DFT results

[r²SCAN] MgMn2F8 in I422: total magnetic moment per atom = 0.00 μB/atom
[PBE+U] rhombohedral LiErSe2 in R-3m, no. 166, +2.4% biaxial (0001) strain at constant perpendicular cell length: total magnetic moment per atom = 0.75 μB/atom
[GGA-PBE] cubic V4Ni2B in Fd-3m, no. 227: total magnetic moment per atom = 0.11 μB/atom
[PBE+U] triclinic sodium manganese dioxide (NaMnO2) in P-1, no. 2, under biaxial strain of -2.4% in the (001) plane: total magnetic moment per atom = 0.00 μB/atom
[WC] antiperovskite Mn3GaC, spin-polarized, FM: total magnetic moment per atom = 0.80 μB/atom [experiment: Mn3GaC (Pm-3m): saturation moment per atom 0.6622 μB (powder, in a saturating field, 4.2 K, high-field magnetisation)]
[AM05] L10 MnGa in P4/mmm, no. 123, pressure: 9 GPa: total magnetic moment per atom = 1.20 μB/atom
[AM05] rhombohedral Fe3Au3O8 in R32, no. 155: total magnetic moment per atom = 0.64 μB/atom
[DFT-LDA] tetragonal CuSnO2 in I4mm, no. 107 (remark: doubtful): total magnetic moment per atom = 0.00 μB/atom